Simulation summary

ordered W0.5Mo0.5Te2 (P-6m2, hexagonal), start: r²SCAN by GW (G0W0 from r²SCAN) -> theoretical band gap 1.14 eV
LiPtRhO4 (P21/m) by DD-RSH-CAM with spin-orbit coupling -> theoretical band gap 3.39 eV
K2Ca6As (P-3m1, trigonal) by HSE06 -> theoretical band gap 0.00 eV
KLiMg11O10F4 (P-3m1, trigonal) by HSE06 -> theoretical band gap 5.56 eV
ReGe2 (Pnma, orthorhombic) by r2SCAN -> theoretical band gap 0.00 eV
CsZn4Al5Te12 (P1, triclinic) by r²SCAN+rVV10 -> theoretical band gap 2.28 eV
Ba2SrIn2O6 (I4/mmm, tetragonal) by HSE06 -> theoretical band gap 2.25 eV
Na2ZnTiO4 (Pc, monoclinic) by HSE06 -> theoretical band gap 5.24 eV
TaIrSn (F-43m) by r²SCAN+rVV10 -> theoretical band gap 1.17 eV [experiment: optical gap = 2.4 eV (diffuse reflectance)]
LiBe2InTe4 (I-4, tetragonal) by HSE06 -> theoretical band gap 2.04 eV
Ba6Mg2Sb2Te5 (R-3m) by HSE06 -> theoretical band gap 1.62 eV
Cs8Zr4Ti12O35Te (P1, triclinic) by G0W0 with spin-orbit coupling -> theoretical band gap 4.18 eV
WIr4Tl (I4/mmm, tetragonal) by r2SCAN -> theoretical band gap 0.00 eV
BaMg3Ga2Ge2O10Cl2 (C2, monoclinic) by HSE06 -> theoretical band gap 5.62 eV
HgMnTeO6 (P-31c, trigonal) by HSE06 -> theoretical band gap 3.08 eV
AlMo3Si2ON8H3 (P3m1, trigonal) by r²SCAN+D4 -> theoretical band gap 0.68 eV
KRe8Te8Se8Cl31 (P1) by HSE06+D3 -> theoretical band gap 1.85 eV
BaLa2O4 (P1, triclinic) by HSEsol -> theoretical band gap 4.54 eV
Ba2Sb (I4/mmm, tetragonal) by PBEsol -> theoretical band gap 0.00 eV
Mo16Ga7B16 (Pmm2, orthorhombic) by revTPSS -> theoretical band gap 0.00 eV
Li16O7(O2) (I4/mmm, tetragonal) by HSE06 -> theoretical band gap 5.28 eV
GeSe (Pmn21) by HSE06 -> theoretical band gap 1.03 eV [experiment: GeSe (orthorhombic, Pnma): band gap = 1.16 eV]
ZnB4N4 (P31m, trigonal) by r2SCAN -> theoretical band gap 1.03 eV
Na3HI2 (Immm, orthorhombic), treated as non-magnetic by r²SCAN+rVV10 -> theoretical band gap 4.23 eV
Ba2Sr2NiCu4Ga (P21/m) by r2SCAN -> theoretical band gap 0.00 eV
RbYSe2 (R-3m, rhombohedral) by r2SCAN -> theoretical band gap 2.37 eV
Sr2Si5N8 (Pnma, orthorhombic) by HSE06 -> theoretical band gap 4.53 eV [experiment: Sr2Si5N8 (Pmn21): optical gap = 4.4 eV (approximate, reflection spectrum)]
β-CsBiS2 (P21/c) by HSE06 -> theoretical band gap 2.34 eV [experiment: band gap = 1.43 eV (β, CsSbS2 type)]
TlGa26SbAs26 (F-43m, cubic) by r²SCANh -> theoretical band gap 1.28 eV
AgZnSeBr (Pca21) by HSE06 -> theoretical band gap 2.43 eV
SiS2 (C2/c, monoclinic) by HSE06 -> theoretical band gap 2.97 eV
Mg3Cd4S7 (P6_3, hexagonal) by HSE06 -> theoretical band gap 3.13 eV